Simulation summary

Q: What does r²SCAN give for titanium orthosilicate (#186)?
A: The volume is 20.5 Å³ per atom.

Task: estimate the r²SCAN result for Zn2Ni3TeO8 (R-3m).
Answer: volume 10.9 Å³ per atom

Task: estimate the PBE result for LaIrGe (#109).
Answer: volume 23.0 Å³ per atom

Task: estimate the r²SCAN result for Ca$_{2}$GdO$_{2}$(BO$_{3}$) (#12).
Answer: volume 13.3 Å³ per atom

Task: estimate the r2SCAN+rVV10 result for Rb$_{2}$CuCl$_{4}$·2H$_{2}$O (#136).
Answer: volume 17.2 Å³ per atom
Experiment gives it a volume of 17.81 Å³/atom (diffraction).

Task: estimate the HSE06 result for β-Dy$_{2}$B$_{4}$O$_{9}$.
Answer: volume 9.2 Å³ per atom

Task: estimate the r2SCAN+rVV10 result for ZnGaSbTe (#1).
Answer: volume 28.4 Å³ per atom

Q: What does r²SCAN give for Gd12Co4Cu3 (Immm)?
A: The volume is 24.7 Å³ per atom.

Task: estimate the r2SCANh result for bismuth tantalate (#36).
Answer: volume 13.8 Å³ per atom
In the lab, BiTaO4 (Pnna) shows a volume of 13.72 Å³/atom (diffraction).

Q: What does r2SCAN+rVV10 give for TiPtSi (#216)?
A: The volume is 16.7 Å³ per atom.

Q: What does r²SCAN give for CaAl2O4 (P21/m)?
A: The volume is 10.8 Å³ per atom.
Experiment gives CaAl2O4 (P21/c) a volume of 12.73 Å³/atom (diffraction).

Task: estimate the PBE result for MnNi$_{8}$Sb (#88).
Answer: volume 11.9 Å³ per atom

Task: estimate the r²SCAN result for Na$_{2}$Bi (#191).
Answer: volume 27.3 Å³ per atom

Q: What does r²SCAN give for Mn$_{6}$Ru$_{2}$Au (#139)?
A: The volume is 14.4 Å³ per atom.

Q: What does PBE give for Sc$_{8}$Zr$_{2}$Al$_{3}$Si$_{7}$ (#38)?
A: The volume is 18.9 Å³ per atom.

Q: What does r²SCAN give for CsNaSn$_{2}$ (#15)?
A: The volume is 40.6 Å³ per atom.

Q: What does r²SCAN give for NaPt$_{6}$Zn$_{4}$In (#139)?
A: The volume is 15.0 Å³ per atom.

Task: estimate the r²SCAN result for LaNiGa$_{3}$ (#107).
Answer: volume 18.7 Å³ per atom

Q: What does r2SCAN+rVV10 give for RbMnN$_{2}$ (#227)?
A: The volume is 15.6 Å³ per atom.

Task: estimate the r²SCAN result for LiSi2BO6 (P1).
Answer: volume 10.6 Å³ per atom
As measured, LiSi2BO6 (P21) has a volume of 11.12 Å³/atom (diffraction).

Q: What does r2SCAN+U give for CeNb$_{2}$O$_{6}$ (#51)?
A: The volume is 13.7 Å³ per atom.

Task: estimate the PBE result for thallium fluoride (#63).
Answer: volume 31.8 Å³ per atom
In the lab, TlF (Pma2) shows a volume of 21.63 Å³/atom (diffraction).

Task: estimate the r²SCAN result for Ir3As2P4 (P21/c).
Answer: volume 16.1 Å³ per atom

Q: What does PBE give for Sc$_{4}$Pd$_{3}$Sb$_{4}$ (#215)?
A: The volume is 22.6 Å³ per atom.